First-principles data

crystal, symmetry, method, result, measured
marcasite-type RuP₂, -, GGA-PBEsol, cell length a 5.104 Å; c lattice constant 2.861 Å, "a = 5.117, b = 5.891, c = 2.871 Å (diffraction, on the paper's own axes)"
Lu2O3, Ia-3, r²SCAN, cell length a 10.358 Å, "a = 10.39 Å (D5_3 (bixbyite type), diffraction)"